{"compound": "tetragonal Zn3As2", "space_group": "I-42d", "experimental value": "Zn3As2 (phase not stated): band gap = 0.9 eV", "method": "HSE06", "calculated band-gap energy [eV]": 0.15}
{"compound": "rhombohedral FeKO2", "space_group": "R32", "experimental value": "FeKO2 (Pbca): ordered moment = 3.91 μB (for Fe)", "method": "r²SCAN+U", "largest atom-resolved magnetic moment [Bohr magnetons]": 3.66, "saturation magnetization [T]": 0.00, "FM stabilisation energy against the most favourable competing order [meV per magnetic atom]": -339}
{"compound": "monoclinic H5O2I", "space_group": "C2/m", "method": "optB86b-vdW", "crystal density [g/cm3]": 2.61}
{"compound": "orthorhombic Fe2O3", "space_group": "Ima2", "experimental value": "Fe2O3 (α, R-3c): density = 5.24 g/cm³ (mineral)", "method": "r²SCAN+U", "crystal density [g/cm3]": 4.82, "E_compound − E_competing phases [meV/atom]": 59}
{"compound": "hexagonal VCsCl3", "method": "PBE", "crystal density [g/cm3]": 3.36, "E_compound − E_competing phases [meV/atom]": -50, "cohesive energy (E_coh) [eV/atom]": 3.70}
{"compound": "cubic V2LaSrO6", "space_group": "Fm-3m", "system": "double counting: following, kelvin: 600", "method": "PBEsol+DMFT at 600 K, paramagnetic", "band gap of the paramagnetic state from DMFT [eV]": 0.0, "DMFT mass enhancement": 2.3, "DMFT electronic specific heat coefficient per formula unit [mJ/(mol K²)]": 25.1, "largest persistent on-site moment along one axis in the paramagnetic DMFT solution [Bohr magnetons]": 0.9, "largest unscreened (instantaneous) local moment along one axis within DMFT [Bohr magnetons]": 1.74}
{"compound": "trigonal Sc2CaI6", "space_group": "P312", "method": "HSE06", "calculated band-gap energy [eV]": 1.19}
{"compound": "orthorhombic ZrNaCsF6", "space_group": "Cmc21", "method": "r²SCAN", "total magnetic moment per atom [μB per atom]": 0.00}
{"compound": "Mg2Ru4IrSi3", "space_group": "R3m", "method": "r²SCAN", "cell volume per atom [Å^3/atom]": 13.0}
{"compound": "InVO4", "space_group": "Cmcm", "system": "element: Li", "method": "r²SCAN+U", "largest linear strain of the host on filling with lithium [%]": 3.1, "average voltage V_ave on Li uptake [V]": 2.25, "gravimetric capacity when filled with Li [mAh/g]": 113}
{"compound": "IrGa2", "space_group": "Cmcm", "method": "PBE", "formation enthalpy [eV/atom]": -0.43}
{"compound": "monoclinic CoFe2MnB4", "space_group": "Pm", "method": "PBE", "crystal density [g/cm3]": 6.97, "E_compound − E_competing phases [meV/atom]": 18, "cohesive energy (E_coh) [eV/atom]": 5.86, "N(EF) [per eV per atom]": 0.63}
{"compound": "triclinic Be2Y3LaO8", "space_group": "P-1", "method": "r²SCAN", "crystal density [g/cm3]": 5.74, "cohesive energy (E_coh) [eV/atom]": 6.86}
{"compound": "monoclinic TiLi2N2", "space_group": "C2/c", "method": "HSE06", "cell volume per atom [Å^3/atom]": 8.7}
{"compound": "cubic Sc4FeCdO8", "space_group": "F-43m", "method": "r²SCAN+U", "crystal density [g/cm3]": 4.49, "E_compound − E_competing phases [meV/atom]": 32}
{"compound": "orthorhombic AuMgF7", "space_group": "Imma", "method": "HSE06", "calculated band-gap energy [eV]": 3.62}